Simulation summary

DFT-HSE06 run on Cs₂F₆PRb (space group Fm3̄m, cubic) (remark: doubtful) finished: electron effective mass = 1.17 m₀
DFT-HSE06 run on Cd₃FI₂P (space group Pm, monoclinic) finished: calculated Eg^dir = 1.574 eV, directionally averaged hole effective mass (harmonic mean) = 0.387 m₀
rVV10 run on copper(I) dicyanamide (CuC₂N₃) (space group Cmcm, orthorhombic) finished: volume = 13.4 Å3/atom
DFT-HSE06 run on Pt₆TiZn (space group P4/mmm, tetragonal) finished: density of states within about 0.2 eV of the Fermi energy = 0.486 states/eV per atom, Voigt–Reuss–Hill shear modulus = 97.47 GPa, polycrystalline Young's modulus (Hill) = 258.4 GPa, single-crystal elastic constant C11 = 350.8 GPa, single-crystal elastic constant C12 = 184.3 GPa, single-crystal elastic constant C13 = 201.6 GPa
DFT-PBEsol run on monoclinic gallium oxide, -1.2% (100) biaxial strain (remark: without LO-TO splitting) finished: maximum zone-center phonon frequency (no LO-TO splitting) = 746 cm⁻¹ [measured: unstrained Ga2O3 (β, C2/m): highest zone-centre phonon = 763 cm⁻¹ (298 K, Ag(10), highest Raman-active mode)]
HISS run on MnPt₈ (space group I4/mmm, tetragonal), shear strain of +2.25% between the [100] and [001] directions finished: calculated E_gap = 0.00 eV
DFT-HSE06 run on Co₂P₂Zr (space group P3̄m1, trigonal) finished: volume = 13.6 Å3/atom
DFT-PBEsol run on Ba₂BiO₆Sc (space group R3̄, rhombohedral), -2% (0001) biaxial strain (remark: doubtful: the cell's symmetry or starting geometry may have kept it from a lower structure) finished: calculated Eg^dir = 2.136 eV
DFT-PBEsol run on magnesium orthogermanate (Mg₂GeO₄) (space group Fd3̄m, cubic), +2% (001) biaxial strain, out-of-plane dimension fixed finished: lowest optical phonon frequency at Γ (imaginary shown as negative) = 182.9 cm⁻¹, mean electronic dielectric constant ε∞ = 3.501, directionally averaged long-wavelength refractive index = 1.871, birefringence n∥ − n⊥ relative to the optic axis = -0.011 [measured: unstrained Mg2GeO4 (spinel, Fd-3m): refractive index = 1.768 (at 589 nm)]
HSE06+BSE run on C₂FNO (space group P1̄, triclinic) finished: ground-state direct-exciton binding energy = 5.178 eV, optical gap (lowest bright exciton) = 3.215 eV
DFT (LDA) run on Ag2Ga2SeSTe2 (space group C2), +1% biaxial strain in the (001) plane, other dimensions held finished: energy relative to the unstrained structure = 1.941 meV/atom, mean biaxial stress (tension positive) = 1.214 GPa
DFT-PBEsol run on InGaN2 (space group R3m) finished: lowest optical phonon frequency at Γ (imaginary shown as negative) = 62.65 cm⁻¹
DFT-PBEsol run on BiIn₄Sb₃Sn₄ (space group P4̄3m, cubic) finished: highest Gamma-point phonon wavenumber of the calculated cell = 112.5 cm⁻¹
DFT-PBEsol run on orthorhombic perovskite lanthanum scandate, -0.8% (001) biaxial strain finished: volume = 12.9 Å3/atom [measured: unstrained LaScO3 (Pnma): volume = 13.31 Å³/atom (diffraction)]
DFT-PBEsol run on AuCsTe₂Zn (space group Cmme, orthorhombic) (remark: doubtful) finished: electron effective mass = 0.26 m₀
DFT-r2SCAN run on CuSnSb (space group F-43m) (remark: doubtful) finished: highest Gamma-point phonon wavenumber of the calculated cell = 130.8 cm⁻¹